Sn2OS (space group P4/nmm, no. 129) was studied in r²SCAN+rVV10, where its net spin moment equals 0.00 μ_B/atom. the calcium tin sulfide Ca2SnS3 (space group P-3m1, no. 164) was studied in the Wannier-Mott model (on r²SCAN's masses and permittivity), where its Wannier exciton Bohr radius a_X equals 16.8 angstrom and its Wannier-Mott exciton binding energy equals 0.066 eV. the cesium nickel sulfide Cs2Ni3S4 (space group P6_3/mmc, no. 194) (temperature: 600, bands: hse06, doping: 21) was studied in r²SCAN's bands fitted to HSE06's (with spin-orbit coupling), where its signed HSE06+SOC energy gap of the underlying bands (negative = overlap) equals 2.39 eV. KBa2Ge2Cl (space group Cmmm, no. 65) was studied in r2SCAN meta-GGA, where its net spin moment equals 0.00 μ_B/atom. AgCuS (space group Cmcm) was studied in HSE06 hybrid DFT, where its static dielectric constant ε_0 equals 9.2. Within phonons alone in PBEsol, at 300 K, ordered ZrSb0.5P0.5 (space group P6_3/mmc, no. 194) is found to have an electron mean free path at 300 K of 16.5 nm. Within PBEsol, at 300 K with vibrations, rhodium monoboride (space group P6_3/mmc, no. 194) is found to have a finite-temperature volume V at 300 K (DFT-PBEsol, vibrations included) of 10.07 Å³ per atom. Na2ZnCoF6 (space group C2/m) was studied in r²SCAN+U, where its calculated density equals 4.17 g/cm3 and its decomposition energy ΔE_d (compound minus competing phases) equals 15 meV per atom. Within derived from perturbation theory for the dielectric response (r²SCAN), tungstenite (tungsten disulfide) (space group P6_3/mmc, no. 194) is found to have a highest principal index of refraction of 3.64 and a mean Born dynamical charge on W of -0.39 e. Within r2SCAN meta-GGA, the lithium silver bromide LiAgBr2 (space group P-4m2, no. 115) is found to have a formation energy per atom of -1.08 eV/atom. Zn2Mo3O8 (space group P213) was studied in r2SCAN meta-GGA, where its calculated density equals 6.03 g/cm3, its decomposition energy ΔE_d (compound minus competing phases) equals 81 meV per atom and its cohesive energy (E_coh) equals 5.19 eV/atom. Ti2O3S (space group C2/m) was studied in r2SCAN meta-GGA, where its formation energy per atom equals -2.84 eV/atom. Within r2SCAN meta-GGA, sodium hexafluorohafnate (space group P321, no. 150) is found to have a clamped-ion dielectric permittivity ε(∞) of 1.94, a lowest optical phonon frequency at Γ of 47 cm-1 and a highest Γ-point phonon frequency including LO–TO splitting of 596 cm-1. Within r²SCAN+rVV10, bismuth tellurobromide (space group Pnma, no. 62) is found to have a static dielectric constant ε_0 of 29.8. Within rev-vdW-DF2, the mercury palladium fluoride Hg2PdF4 (space group Immm, no. 71) is found to have a V/N of 18.3 Å³ per atom. Ba5O4(O2) (space group Cm, no. 8) was studied in r2SCAN meta-GGA, where its calculated density equals 5.84 g/cm3 and its cohesive energy (E_coh) equals 5.04 eV/atom. As measured, MoO3 (orthorhombic alpha-MoO3, Pnma) has a band gap of 3.2 eV. molybdenum trioxide (space group Cmcm, no. 63) was studied in HSE06 hybrid DFT, where its calculated band gap equals 2.68 eV. the Pd-Pt-Tl-In compound Pd2PtTl2In (space group Cmmm, no. 65) was studied in r2SCAN meta-GGA, where its formation energy per atom equals -0.32 eV/atom. Ca2GaGeN2 (space group P4mm, no. 99) was studied in r²SCAN+rVV10, where its formation energy per atom equals -0.89 eV/atom. calcium iodide (space group Pbcn, no. 60) (temperature: 300) was studied in Boltzmann equation in r²SCAN+rVV10, where its mean κ_lat at T = 300 K obtained by solving the phonon Boltzmann equation with r2SCAN force constants equals 0.85 W m⁻¹ K⁻¹. Within r²SCAN+rVV10, GaHf2AsTe2 (space group P-4m2) is found to have a net spin moment of 0.00 μ_B/atom. Within phonons at Γ and the response to a field (r²SCAN+rVV10), calcium hydride iodide (space group P4/nmm, no. 129) is found to have an ε_static as supplied to AMSET of 7.9 and an effective polar optical phonon energy of 32 meV. the calcium yttrium silicide CaY4Si3 (space group P-31m, no. 162) was studied in r2SCAN meta-GGA, where its calculated density equals 3.96 g/cm3, its cohesive energy (E_coh) equals 4.80 eV/atom and its DOS(E_F) equals 0.291 per eV per atom. ordered LiSn0.5Ge0.5 (space group I4/mmm, no. 139) was studied in r2SCAN meta-GGA, where its formation energy per atom equals -0.28 eV/atom.